Computed values

Experimentally, SbNbO4 (Pna21) has a volume of 13.47 Å³/atom (diffraction).
Task: estimate the r2SCAN meta-GGA result for SbNbO₄ (space group P1̄, triclinic).
Answer: V/N 14.0 Å^3/atom

Task: estimate the PET-MAD-S 1.6 (machine-learned potential) result for SrBa₃ (space group P6₃/mmc, hexagonal).
Answer: V/N 63.5 Å^3/atom